Computed values

DFT-r2SCAN gives MoRh3Al2 (P4/mmm) (-0.75% uniaxial strain along [001]) an a-axis length of 2.874 Å, a unit-cell parameter c of 9.864 Å, a ρ of 9.345 g cm⁻³, a mean nearest-neighbor separation of 2.580 Å, a shortest Mo–X distance (X in the first shell) of 2.753 Å and a longest Mo–neighbour distance in the first coordination sphere of 2.874 Å.

As measured, NbPt3 (P21/m) has b = 5.537 Å (on the paper's own axes). DFT-r2SCAN predicts that NbPt3 (P21/m) (-3.6% biaxial strain in the (010) plane) has an a-axis length of 4.721 Å, a cell length b of 5.796 Å, a unit-cell parameter c of 9.011 Å, a ρ of 18.59 g cm⁻³, a mean nearest-neighbor separation of 2.693 Å and a shortest Pt–X distance (X in the first shell) of 2.660 Å.

DFT-r2SCAN predicts that hexagonal CoNiPt$_2$ (P-6m2) has an a-axis length of 2.703 Å, a unit-cell parameter c of 16.89 Å, a ρ of 15.78 g cm⁻³ and a mean nearest-neighbor separation of 2.613 Å.

DFT-HSE06 predicts that trigonal BaF$_6$MnZn (P312) has an a-axis length of 5.527 Å, a unit-cell parameter c of 5.536 Å, a ρ of 4.213 g cm⁻³ and a mean nearest-neighbor separation of 2.123 Å.